Computed values

Compound & Space group & System & Method & Remark & Result & experimental value \\
\hline
In4Ga3AlN8 & Cm & - & HSE06 hybrid DFT & - & calculated largest spacing between adjacent energy levels near the Fermi level 1.699 eV; calculated energy separation between the highest filled and lowest empty states 1.699 eV & - \\
GaAlP2 & P3m1 & (11-20) surface, 7.6 Å film & DFT-LDA & - & mean nearest-neighbour (NN) spacing 2.305 Å; separation of the film's two opposite outermost atomic planes 6.133 Å; minimum nearest-neighbour distance 2.277 Å & - \\
PdTiMoS₆ & Cm, no. 8 & arsenic incorporated on the sulfur sublattice (site 4 of 6), 1 of 18 replaced & PET-OMat-S (machine-learned potential) & doubtful: it includes the strain energy of another functional's geometry & substitution energy 1.15 eV & - \\
(110)-oriented InGa₂As₃ surface & Cmc2₁, no. 36 & slab thickness = 8.0 Å & PBE+D3(BJ) & - & EA 3.76 eV & - \\
(110)-oriented chalcopyrite MgGeAs₂ surface & - & slab thickness = 10.6 Å & PBE+D3 & doubtful: it includes the strain energy of another functional's geometry & γ_surf 0.76 J/m^2 & - \\
PdAuSn₂ & - & (101̄0)-oriented film, ~15 Å thick, outermost Sn replaced by In & DFT (PBE) & - & WF 3.91 eV & - \\
(100)-oriented TiNiSi₂ surface & Pmn2₁, no. 31 & slab thickness = 3.8 Å & DFT (PBEsol) & - & γ_surf 1.70 J/m^2 & - \\
Co & - & (001)-oriented film, ~9 Å thick, outermost Co replaced by Cu & RPBE & - & magnetization M 0.97 Bohr magnetons per atom & - \\
Li₂GaAlO₄ & C2/m, no. 12 & - & r2SCAN meta-GGA & - & calculated largest spacing between adjacent energy levels near the Fermi level 5.610 eV; calculated energy separation between the highest filled and lowest empty states 5.610 eV & - \\
(112̄0)-oriented AuAg surface & P6̄m2, no. 187 & slab thickness = 10.1 Å & DFT (PBEsol) & - & γ_surf 1.15 J/m^2 & - \\
SrPbNb₂O₆ & Fm3̄m, no. 225 & antimony incorporated on the lead sublattice, 1 of 4 replaced & r2SCAN meta-GGA & doubtful: the cell's symmetry or starting geometry may have kept it from a lower structure & near-Fermi-level density of states (DOS, window half-width ≈ 0.4 eV) 0.362 states/eV per atom & - \\
(100)-oriented WTiO₄ surface & Pmn2₁, no. 31 & slab thickness = 7.1 Å & r2SCAN meta-GGA & - & WF 3.56 eV & - \\
Cr₂TaNbO₈ & Imm2, no. 44 & - & HSE03 & - & calculated E_gap 3.02 eV & - \\
(100)-oriented Sr₂HfZrO₆ surface & I4/m, no. 87 & slab thickness = 5.7 Å & MACE-MPA-0+D3(BJ) (machine-learned potential) & - & γ_surf 1.26 J/m^2 & - \\
Zn5S2Se2Te & R3m & (11-20) surface, 7.9 Å film & DFT (PBEsol) & - & mean nearest-neighbour (NN) spacing 2.352 Å; separation of the film's two opposite outermost atomic planes 7.107 Å; minimum nearest-neighbour distance 2.242 Å & - \\
In2AlN3 & Cmc21 & - & DFT (PBE) & - & unit-cell edge length a 10.29 Å; lattice parameter b 5.924 Å; c 5.500 Å; mass per unit volume 5.914 g/cm^3; mean nearest-neighbour (NN) spacing 1.998 Å; minimum nearest-neighbour distance 1.905 Å & - \\
In₃GaAs₂Sb₂ & P3m1, no. 156 & - & DFT (PBEsol) & - & near-Fermi-level density of states (DOS, window half-width ≈ 0.4 eV) 0.047 states/eV per atom & - \\
PtCu₄ & R3̄m, no. 166 & - & DFT-LDA & - & unit-cell edge length a 2.594 Å; c 30.73 Å; mass per unit volume 12.50 g/cm^3; mean nearest-neighbour (NN) spacing 2.490 Å; minimum nearest-neighbour distance 2.464 Å & - \\
(112̄0)-oriented TiTaSi₂ surface & R3̄m, no. 166 & slab thickness = 3.6 Å & rev-vdW-DF2 & doubtful: it includes the strain energy of another functional's geometry & γ_surf 1.99 J/m^2 & - \\
Mg3Zn2O5 & I4/mmm & In substituting for Zn, 10% In & r2SCAN meta-GGA & - & unit-cell edge length a 3.011 Å; c 21.45 Å; mean dopant-site bond length (CN = 6) 2.185 Å; lattice volume change on a per-atom basis 2.607 % & - \\
(110)-oriented AlSb surface & F4̄3m, no. 216 & slab thickness = 19.8 Å & DFT (PBE) & - & ionisation energy 4.81 eV & ionisation energy = 5.22 eV (single crystal, (110) face, 2e+17 carriers per cm³, 300 K, p-type, photoemission threshold) \\
KSrCO₃F & P6̄m2, no. 187 & - & PBE+D3(BJ) & - & calculated Eg^dir 4.174 eV & optical gap = 6.36 eV (single crystal, UV transmission cut-off wavelength) \\
ordered Hf₀.₂Zr₀.₈O₂ & I4/m, no. 87 & - & DFT (PBE) & - & calculated largest spacing between adjacent energy levels near the Fermi level 3.366 eV; calculated energy separation between the highest filled and lowest empty states 3.366 eV & - \\
(110)-oriented HfTiNi₂Sn₂ surface & Pmn2₁, no. 31 & slab thickness = 11.5 Å & WC & - & EA 3.84 eV & - \\
Ni₃In₂Sb₂ & - & (001)-oriented film, film thickness ~10 Å, plane indexed on the ordered lattice & DFT (PBE) & - & calculated E_gap 0.00 eV & - \\
ThGeTe & I4/mmm, no. 139 & tin incorporated on the germanium sublattice, x_Sn = 25% & r2SCAN meta-GGA & doubtful & near-Fermi-level density of states (DOS, window half-width ≈ 0.4 eV) 0.204 states/eV per atom & - \\
Sn₃ZnO₄ & Pmm2, no. 25 & atomically thin sheet, 2 monolayers & r2SCAN+D3(BJ) & - & energy of cleavage 0.43 J/m^2 & - \\
Ti4NiAl11 & P4mm & neutral Ti vacancy (site 3 of 4), 32-atom cell, from the pure elements & r2SCAN meta-GGA & doubtful: it includes the strain energy of another functional's geometry & E_form 1.61 eV & - \\
BP & R3m & Si substituting for P, 1 in 25 & r2SCAN+rVV10 & - & unit-cell edge length a 3.209 Å; c 11.14 Å; mean dopant-site bond length (CN = 3) 1.920 Å; lattice volume change on a per-atom basis -0.647 % & - \\
Zn2SeS & P3m1 & (11-20) surface, 9.7 Å film & PBE0+D3(BJ)-ATM & - & calculated Eg^dir 3.961 eV & - \\
CaFCl & P6₃/mmc, no. 194 & - & SevenNet-0 (machine-learned potential) & - & cell volume per atom 18.4 Å³/atom & CaFCl (P4/nmm): volume = 17.23 Å³/atom (diffraction) \\
BiInSe3 & R3m & sheet, 2 layers & PBE+D3(BJ) & - & mean nearest-neighbour (NN) spacing 2.796 Å; thickness excluding van der Waals radii 16.06 Å; mean interlayer d-spacing 9.373 Å & - \\